Compound & Space group & System & Method & Volume [Å³ per atom] & measured \\
\hline
MgTi$_{3}$Ru$_{4}$ & R$\bar{3}$m, no. 166 & - & SevenNet-0 (machine-learned potential) & 14.9 & - \\
Cs$_{2}$RbAgF$_{6}$ & Fm$\bar{3}$m, no. 225 & - & DFT (r2SCAN) & 20.7 & - \\
Cu$_{2}$NiSn & P4/mmm, no. 123 & -3% strain applied along the [110] axis & WC & 13.2 & unstrained Cu2NiSn (Fm-3m): volume = 13.26 Å³/atom (diffraction) \\
Ni$_{2}$Pd & P2/m, no. 10 & - & MACE-MPA-0 (machine-learned potential) & 12.5 & - \\
CsKSeF$_{6}$ & P312, no. 149 & - & SevenNet-l3i5 (machine-learned potential) & 23.1 & - \\
TiCr$_{2}$AlC$_{2}$ & P6$_{3}$/mmc, no. 194 & +2% strain applied along the [0001] axis & DFT (PBEsol) & 10.7 & - \\
Nb3GaN & Cmcm & +1.6% biaxial strain in the (001) plane & hybrid DFT (HSE06) & 14.6 & - \\
Y4RuNi3 & I4/mmm & I4/mmm order with 50% unlike pairs & r2SCAN+rVV10 & 19.0 & - \\
Mg$_{5}$Mn$_{2}$Se$_{3}$Te$_{4}$ & R3m, no. 160 & - & DFT (PBEsol) & 29.4 & - \\
Ni$_{5}$Ge & Cmmm, no. 65 & - & PET-OMat-S (machine-learned potential) & 11.1 & - \\
AgCuAl2S4 & I-42m & at 5 GPa & PET-MAD-S 1.6 (machine-learned potential) & 18.6 & - \\
Ag$_{3}$P$_{11}$ & Cm, no. 8 & at 1.5 GPa & hybrid DFT (HSE06) & 20.1 & Ag3P11 (Cm) at ambient pressure: volume = 20.31 Å³/atom (diffraction) \\
PbHfN$_{2}$ & P4/nmm, no. 129 & - & MS2 & 15.9 & - \\
ZrNiGe & Pnma & +2% uniaxial strain along [010] & DFT (PBEsol) & 15.3 & - \\
HfMo$_{6}$P$_{4}$ & P$\bar{6}$m2, no. 187 & at 1.5 GPa & hybrid DFT (HSE06) & 14.4 & - \\
Ta$_{4}$SnC$_{2}$As & P$\bar{6}$m2, no. 187 & +0.8% biaxial strain parallel to (0001) & CHGNet 0.3.0 (machine-learned potential) & 15.2 & - \\
CoAuCuBi$_{3}$ & P$\bar{3}$m1, no. 164 & at 3 GPa & DFT (PBEsol) & 20.7 & - \\
Ge$_{3}$Sn$_{2}$Se$_{2}$Te$_{3}$ & C2/m, no. 12 & - & DFT (PBEsol) & 26.0 & - \\
Rh$_{4}$Ru & R$\bar{3}$m, no. 166 & - & hybrid DFT (HSE06) & 13.4 & - \\
Na2LaYSe4 & P2/m & - & hybrid DFT (HSE06) & 27.1 & - \\
C5H3At2N & Fmm2 & - & HSE06+D3(BJ) & 16.2 & - \\
YPt$_{2}$Ge$_{2}$ & P4/nmm, no. 129 & at 9 GPa & hybrid DFT (HSE06) & 17.2 & - \\
C$_{2}$H$_{4}$Sb$_{4}$ & P2$_{1}$/c, no. 14 & -2% biaxial strain parallel to (010) & r2SCAN+D3(BJ) & 17.4 & - \\
Ge$_{3}$Se$_{4}$ & C2/m, no. 12 & - & DFT (PBEsol) & 22.4 & - \\